First-principles data

DFT (PBEsol) run on WC-type NbN, at a pressure of 5 GPa finished: bulk modulus = 360 GPa; vs observed: NbN (hexagonal epsilon-NbN, P63/mmc) at ambient pressure: bulk modulus 373.3 GPa (ceramic, 300 K, ultrasonic interferometry)
HSE06 hybrid DFT run on monoclinic AlInGa2Sb3As (Cm, No. 8) finished: calculated direct gap E_g,dir = 0.798 eV, directional harmonic mean hole mass ⟨1/m_h*⟩⁻¹ = 0.111 m_0
WC run on SrPdH6 (R-3m), -2.25% uniaxial strain along [0001], other dimensions held finished: energy relative to the unstrained structure = 1.023 meV atom⁻¹, longitudinal stress in uniaxial tension (+) or compression (−) = -1.520 GPa
DFT (PBEsol) run on rhombohedral ordered Mg0.75Hg0.25Te (R3m, No. 160) finished: cell volume per atom = 33.7 A^3/atom
optB88-vdW run on orthorhombic Sr4InGa5Si2 (Imm2, No. 44) finished: cell volume per atom = 26.3 A^3/atom
r2SCAN meta-GGA run on Zr2TaSi2 (P4/mbm) finished: D_calc = 7.909 g/cm³, average distance from each atom to its closest neighbor = 2.592 Å, a-axis lattice constant = 6.858 Å, lattice constant c = 3.746 Å, Ta-site bond length averaged over the 4 nearest neighbours = 2.710 Å
TM run on rhombohedral SrBi2ZrO6 (R3, No. 146), at a pressure of 4 GPa finished: cell volume per atom = 14.9 A^3/atom
HSE06 hybrid DFT run on La2AuNi2 (Immm) finished: D(E) averaged from about 0.2 eV below to about 0.2 eV above E_F = 0.581 states/eV per atom
HSE06 hybrid DFT run on orthorhombic KHg2InSe4 (I222, No. 23) finished: calculated direct gap E_g,dir = 2.388 eV
r2SCAN meta-GGA run on Co4NiAu (P4/mmm) finished: lowest zone-center optical phonon frequency (negative if imaginary) = 67.55 cm⁻¹
r²SCAN+rVV10+SOC run on CdHg2ZnTe4 (P-4m2), +2% biaxial strain in the (110) plane finished: cell volume per atom = 33.2 A^3/atom
DFT (PBEsol) run on TiCoAl2 (P4/mmm) (remark: without LO-TO splitting) finished: highest phonon wavenumber at q = 0 (without LO–TO splitting) = 362 cm⁻¹
PET-MAD-S 1.6 (machine-learned potential) run on tetragonal HfWSn (I4/mmm, No. 139) finished: cell volume per atom = 20.0 A^3/atom
rVV10 run on Bi3AsS6 (R3m) finished: directional harmonic mean hole mass ⟨1/m_h*⟩⁻¹ = 0.609 m_0
GFN1-xTB (tight binding) run on cubic Ga4P3Bi (P-43m, No. 215) finished: cell volume per atom = 25.8 A^3/atom
PET-OMAD-S (machine-learned potential) run on trigonal HfZrC (P3m1, No. 156) finished: formation energy = -0.70 eV per atom
r2SCAN meta-GGA run on rhombohedral ordered AlP0.75Sb0.25 (R3m, No. 160) (remark: doubtful) finished: lattice thermal conductivity in the c direction at room temperature = 14.33 W/mK
DFT (PBEsol) run on tetragonal Li2BaTiO4 (I-42m, No. 121), [001] axis strained uniaxially by +1.5% finished: cell volume per atom = 13.1 A^3/atom
r2SCAN meta-GGA run on orthorhombic Y2Au2Te (Amm2, No. 38) finished: cell volume per atom = 26.7 A^3/atom
r2SCAN meta-GGA run on tetragonal Au2HgSiTe4 (I-42m, No. 121) finished: formation energy = -0.07 eV per atom
r2SCAN meta-GGA run on cubic Ba2IrZnO6 (Fm-3m, No. 225), at a pressure of 6 GPa (remark: not the ground state) finished: lowest zone-center optical phonon frequency (negative if imaginary) = 129.5 cm⁻¹
r2SCAN meta-GGA run on trigonal ZnSiN2 (P3m1, No. 156) finished: conduction-band effective mass = 0.26 m_0
vdW-DF run on cubic Ca2ZrMnO6 (Fm-3m, No. 225) (remark: not the ground state) finished: net magnetic moment μ = 0.30 μB/atom
DFT (PBEsol) run on rhombohedral ordered CdS0.8Se0.2 (R3m, No. 160), at a pressure of 6 GPa finished: cell volume per atom = 23.3 A^3/atom